Calculated properties

Ba3Sr3Ca (P63/m)
functional: DFT (PBEsol)
average volume per atom: 52.7 Å³/atom

Cs2Cu2Cd2Se3S (Cm)
functional: r2SCAN+rVV10
average volume per atom: 28.2 Å³/atom

Zr4PtSi (P4/mcc)
functional: PET-MAD-S 1.6 (machine-learned potential)
average volume per atom: 20.1 Å³/atom

MgZr3Ir2NiGa2 (Amm2)
functional: DFT (r2SCAN)
average volume per atom: 17.1 Å³/atom

SrMgPtGa2 (Imm2)
functional: DFT (PBEsol)
average volume per atom: 21.0 Å³/atom

Sc3Te2Se2 (C2/m)
functional: DFT (PBEsol)
average volume per atom: 24.2 Å³/atom

SrZn2GaPb (Fmm2)
functional: DFT (PBEsol)
average volume per atom: 22.6 Å³/atom

Lu2Si2O7 (P21/c)
functional: hybrid DFT (HSE06)
average volume per atom: 12.5 Å³/atom
observed: Lu2Si2O7 (C2/m): volume = 12.51 Å³/atom (293 K, diffraction)

La2Ir2Ga3 (C2/m)
functional: DFT (r2SCAN)
average volume per atom: 20.7 Å³/atom

HgGa4P4Se (R3m)
functional: DFT (PBEsol)
average volume per atom: 21.5 Å³/atom

CdZn3STe3 (Pmm2)
functional: SevenNet-0 (machine-learned potential)
average volume per atom: 28.6 Å³/atom

Cs2PtF4Cl2 (I4/mmm)
functional: hybrid DFT (HSE06)
average volume per atom: 24.4 Å³/atom

YIrO4 (P21/c)
functional: DFT (r2SCAN)
average volume per atom: 12.1 Å³/atom

LaGa3Al4O12 (Cm)
functional: MACE-MPA-0+D3(BJ) (machine-learned potential)
average volume per atom: 11.6 Å³/atom

ordered Cs0.4Na0.6Br (C2/m)
functional: hybrid DFT (HSE06)
average volume per atom: 35.8 Å³/atom

La3Ni (Pnma)
functional: PET-OMat-S (machine-learned potential)
average volume per atom: 30.1 Å³/atom

Na2NiO3 (C2/m)
functional: MS-PBEl
average volume per atom: 10.4 Å³/atom

HfCoNiGa (F-43m)
functional: DFT (r2SCAN)
average volume per atom: 13.8 Å³/atom

Al3InPSb3 (Pm)
functional: DFT (PBEsol)
average volume per atom: 28.0 Å³/atom

GeN3Br (P21/m)
functional: DFT (PBEsol)
average volume per atom: 17.8 Å³/atom

Pt2CuAl5 (Cmmm)
functional: DFT (r2SCAN)
average volume per atom: 14.6 Å³/atom

chalcopyrite AgInS2 (I-42d)
functional: DFT (PBEsol)
average volume per atom: 23.8 Å³/atom
observed: volume = 24.16 Å³/atom (diffraction)

CaCoRuP2 (F222)
functional: DFT (PBEsol)
average volume per atom: 14.6 Å³/atom

Sr2CaI6 (C2/m)
functional: r2SCAN+D3(BJ)
average volume per atom: 44.2 Å³/atom